First-principles data

[PBE] ScFeCl6, sheet, +2% biaxial strain in its plane: largest on-site spin moment = 3.849 Bohr magnetons, strain energy per atom = 3.447 meV atom⁻¹, average in-plane stress σ2D (+ tensile, − compressive) = 0.625 N/m
[non-SCC DFTB (tight binding)] α-quartz SiO2 in P3121: average volume per atom = 12.3 Å³ per atom [measured: volume = 12.56 Å³/atom (diffraction)]
[PBE] Fe3Rh3AsP2 in Pm, uniaxial strain ε = +0.75% along [010]: theoretical energy gap = 0.00 eV
[r²SCAN+rVV10] WNbCN in Pm: average DOS within approximately ±0.2 eV of the Fermi level = 0.474 states/eV per atom
[PET-OMat-S+D3(BJ) (machine-learned potential)] ordered In0.5Ga0.5Se0.5Te0.5 in R3m, (0001) plane strained biaxially by -2.4%: lowest optical-branch frequency at the BZ center (negative for an imaginary mode) = 37.65 1/cm
[PBE+U] CoZn3Fe8O16 in P-4m2: theoretical k-mesh bandgap (can be wider than the actual bandgap, values under 0.1 eV given as 0) = 1.32 eV
[MACE-MPA-0 (machine-learned potential)] CeRuPO in P4/nmm: average volume per atom = 16.1 Å³ per atom
[r²SCAN+rVV10] In8WSSe6 in P3m1, under 1 GPa: lattice parameter along the a axis = 3.941 angstrom, c lattice constant = 32.34 angstrom, D_calc = 6.139 g/cc, mean nearest-neighbour (NN) spacing = 2.610 angstrom, shortest Se–X distance (X in the first shell) = 2.455 angstrom, maximum first-shell bond length around selenium = 2.628 angstrom
[LDA] NbSiC2 in P63mc: stiffness matrix element C33 = 413.6 GPa, stiffness matrix element C44 = 43.93 GPa
[PET-OMat-S (machine-learned potential)] Nb3W2Mo2 in Fmm2, +2.25% biaxial strain in the (001) plane: average volume per atom = 17.2 Å³ per atom
[CHGNet 0.3.0 (machine-learned potential)] ordered Zr0.25Ti0.75O2 in Cm, (010) plane strained biaxially by +2%: average volume per atom = 12.8 Å³ per atom
[PW91] Sr2MnPtO6 in P4/mmm: net magnetic moment μ = 0.32 μ_B/atom
[WC] Pb4GeSn3 in Cm (remark: doubtful: it includes the strain energy of another functional's geometry): E_form = 0.20 eV per atom
[PET-OMat-S (machine-learned potential)] Pd2AgLi in Fm-3m: average volume per atom = 15.5 Å³ per atom
[PBEsol] Ba2TiPbO6 in Fm-3m: average volume per atom = 14.1 Å³ per atom
[PBE] CsK2ScV2O8 in P-3m1, uniaxial strain ε = -1% along [11-20]: lattice parameter along the a axis = 5.865 angstrom, c lattice constant = 7.873 angstrom, D_calc = 3.463 g/cc, mean nearest-neighbour (NN) spacing = 2.000 angstrom, shortest Cs–X distance (X in the first shell) = 3.208 angstrom, maximum first-shell bond length around cesium = 3.435 angstrom
[MACE-MPA-0 (machine-learned potential)] Si3C2Ge in Imm2: average volume per atom = 13.3 Å³ per atom
[PBEsol] W5Co in Cmmm, at 2.5 GPa: average DOS within approximately ±0.2 eV of the Fermi level = 0.908 states/eV per atom, spin polarisation in the vicinity of the Fermi level = -18.74 %, largest on-site spin moment = 1.210 Bohr magnetons
[PBEsol] SnSb2S2Te2, sheet, +0.5% biaxial strain in its plane (remark: doubtful): IP = 4.62 eV
[PBEsol] BaTi2O5 in C2: average volume per atom = 12.6 Å³ per atom [measured: volume = 12.70 Å³/atom (293 K, diffraction)]
[LAK] cubic SrZrO3: bulk modulus B0 = 163 GPa [measured: SrZrO3 (Pnma): bulk modulus = 157 GPa (powder, quoted from McKnight et al. and Knight and Bull)]
[SevenNet-0 (machine-learned potential)] stannite Cu2CdSnTe4: average volume per atom = 31.1 Å³ per atom
[PBE+D3(BJ)] 1T-PtSe2 in P-3m1, under 2 GPa: average DOS within approximately ±0.2 eV of the Fermi level = 0.238 states/eV per atom, average band velocity magnitude at EF = 4.930 10⁵ m/s, isotropically averaged Drude plasma energy = 3.138 eV, in-plane Drude plasma frequency = 3.326 eV, Drude plasma energy ħω_p along the c axis = 2.724 eV, mean ρ0 × λ over crystal directions = 27.51 10⁻¹⁶ Ω m² [measured: PtSe2 (P-3m1): plasma energy = 1.09 eV (in the basal plane, at 10 K, from infrared reflectivity, on a single crystal); PtSe2 (P-3m1) at ambient pressure: plasma energy = 1.09 eV (in the basal plane, 10 K, Drude-Lorentz fit to infrared conductivity)]
[SevenNet-0 (machine-learned potential)] NbW in Pm-3m: Voigt–Reuss–Hill shear modulus = 39.70 GPa, Young's modulus E in the Hill approximation = 113.1 GPa, relative energy vs. the Cmmm polymorph = -10.35 meV atom⁻¹
[r²SCAN+SOC] Ti6GaPb in P-6m2, under 8 GPa (remark: doubtful): average DOS within approximately ±0.2 eV of the Fermi level = 0.684 states/eV per atom
[r2SCAN] CaSnMoO6 in P312 (remark: doubtful): harmonic mean of the directional hole effective masses = 4.040 m₀
[MACE-MPA-0 (machine-learned potential)] MnFeB8 in P2/m: Voigt–Reuss–Hill shear modulus = 193.2 GPa, Young's modulus E in the Hill approximation = 457.5 GPa
[LDA] NbW2Si6 in Fmmm: average DOS within approximately ±0.2 eV of the Fermi level = 0.275 states/eV per atom
[GFN1-xTB (tight binding)] GaB3N3As in Pmm2 (remark: doubtful: the gap is so narrow that the bands may be crossed or inverted): theoretical energy gap = 0.02 eV
[MACE-MPA-0 (machine-learned potential)] Sr2ZnTeO6 in I4/m (remark: without LO-TO splitting): maximum zone-center phonon frequency (no LO-TO splitting) = 688 1/cm
[r2SCAN] Ni2GaO4 in Fd-3m: net magnetic moment μ = 0.43 μ_B/atom
[WC] Zr2FeCu3 in R-3m, at the lattice parameters of Zr2FePt3: average DOS within approximately ±0.2 eV of the Fermi level = 1.213 states/eV per atom, spin polarisation in the vicinity of the Fermi level = -24.21 %, largest on-site spin moment = 1.968 Bohr magnetons